* WMoCo5Ir (Amm2): PET-OMat-S (machine-learned potential) volume 12.1 Å³ per atom
* HgCdTe2 (P-6m2, hexagonal), under 1 GPa: LDA (remark: doubtful) density of states within about 0.2 eV of the Fermi level 0.271 states/eV per atom
* Fe (Fm-3m, cubic): SCAN density of states within about 0.2 eV of the Fermi level 0.857 states/eV per atom, mean Fermi velocity 4.120 10⁵ m/s, spin polarisation near the Fermi level -69.17 %
* Y3Sc2GaN6 (P3m1): PBEsol (remark: doubtful: the gap is so narrow that the bands may be inverted) hole mass (harmonic mean over directions) 0.542 m_e
* B1 InAs: PBEsol bulk modulus 72 GPa [experiment: bulk modulus = 40.6 GPa (rock-salt, high-pressure phase, extrapolated to zero pressure, EDXD)]
* ZnAc2Ge (Fm-3m, cubic): PBEsol (remark: without LO-TO splitting) top optical phonon 125 cm⁻¹
* Co2Mn3O5 (R-3m, rhombohedral), -0.75% (11-20) biaxial strain: PBE volume 10.1 Å³ per atom
* Ni2GeSi (P21/m, monoclinic), -0.8% (100) biaxial strain: MACE-MPA-0 (machine-learned potential) volume 12.8 Å³ per atom
* Nb6CN2 (P-3m1, trigonal): MACE-MPA-0 (machine-learned potential) elastic constant C44 60.95 GPa, Poisson's ratio (Hill average) 0.355, longitudinal speed of sound in a polycrystal 6.557 km/s, transverse speed of sound in a polycrystal 3.106 km/s, elastic Debye temperature 434.0 K
* Zn6AuNi5 (Pmmm, orthorhombic), +2% (100) biaxial strain: PBE density of states within about 0.4 eV of the Fermi level 0.398 states/eV per atom, energy relative to the unstrained cell 3.849 meV/atom, mean in-plane stress, positive in tension 1.922 GPa
* CaMgMnO4 (Fmm2): PBE0 net moment 0.00 μB per atom
* PbSi3CGe3 (R3m, rhombohedral), under 6 GPa: r2SCAN density of states within about 0.2 eV of the Fermi level 0.122 states/eV per atom
* GeHfO4 (Cmmm, orthorhombic), uniaxial strain ε = -2.4% along [001]: HSE06@PBE calculated band gap 3.29 eV
* AgTe3 (Im-3m): LDA calculated band gap 0.00 eV [experiment: AgTe3 (phase not stated): band gap = 0 eV (a metal, no gap)]
* L12 SnPt3 (Pm-3m, cubic), under 6 GPa: PET-OMat-S (machine-learned potential) volume 16.2 Å³ per atom [experiment: SnPt3 (Pm-3m) at ambient pressure: volume = 16.00 Å³/atom (diffraction)]
* Ni3SeO6 (R3, rhombohedral): PET-OMat-S (machine-learned potential) (remark: not the ground state) lowest optical phonon at the zone centre (negative if imaginary) 161.8 cm⁻¹
* rutile WO2: PBEsol density of states within about 0.2 eV of the Fermi level 0.300 states/eV per atom
* Cu3Pt2 (R-3m, rhombohedral), +1% (11-20) biaxial strain: PBE lattice constant c 32.61 Å, density 13.96 g/cm³, mean distance to the nearest neighbour 2.603 Å, shortest distance from Cu to its first shell of neighbours 2.556 Å, longest distance from Cu to its first shell of neighbours 2.720 Å
* 3R-MoS2 (R3m, rhombohedral), -0.5% (0001) biaxial strain: PBE+D3(BJ) hole mass (harmonic mean over directions) 0.709 m_e, energy relative to the unstrained cell 0.877 meV/atom, mean in-plane stress, positive in tension -1.440 GPa [experiment: unstrained MoS2 (2H, P63/mmc): hole mass = 0.8 m_e (in the basal plane, 20 K, ARPES)]
* Al8Cu4Th (I4/mmm, tetragonal): r2SCAN bulk modulus 114 GPa
* Pb2ZrTiO6 (Cm): BLYP calculated smallest direct gap 2.907 eV
* ZrO2 (P42/mnm, tetragonal), keeping the SnO2 lattice: PBE calculated smallest direct gap 3.790 eV [experiment: unstrained ZrO2 (monoclinic, P21/c): smallest direct gap = 5.3 eV (electron energy loss spectroscopy)]
* GaInAsSb (Pmm2, orthorhombic): PBE volume 29.8 Å³ per atom
* cubic perovskite MoBaO3: r2SCAN volume 13.2 Å³ per atom
* VFeO3 (R3c, rhombohedral): PBEsol net moment 0.60 μB per atom [experiment: VFeO3 (phase not stated): saturation moment per atom = 0.03 μB (4.2 K, at 11 kG, weak net moment, vibrating coil magnetometer)]
* AlAgSSe (Cc, monoclinic), +1.5% (010) biaxial strain: PBE mean electron mass 0.17 electron masses
* TiSiC2 (R3m), -2% biaxial strain in the (0001) plane: optB88-vdW hole mass (harmonic mean over directions) 1.449 m_e, energy relative to the unstrained cell 11.98 meV/atom, mean in-plane stress, positive in tension -8.276 GPa
* Hg2Ca3 (P4/mbm, tetragonal): SevenNet-l3i5 (machine-learned potential) lowest optical phonon at the zone centre (negative if imaginary) 41.88 cm⁻¹
* Bi3SbTe6 (Pm, monoclinic), uniaxial strain ε = -1.2% along [100]: rev-vdW-DF2 (remark: doubtful: the gap is so narrow that the bands may be inverted) hole mass (harmonic mean over directions) 0.078 m_e
* In2CO (R-3m, rhombohedral): PBE energy of formation 0.08 eV per atom
* SrSi6N8 (Imm2, orthorhombic), uniaxial strain ε = -4.5% along [001]: r2SCAN (remark: doubtful) hole mass (harmonic mean over directions) 1.822 m_e, energy relative to the unstrained cell 27.62 meV/atom
* W2VCsO9 (Cccm, orthorhombic): r2SCAN largest spin moment on one atom 0.000 μB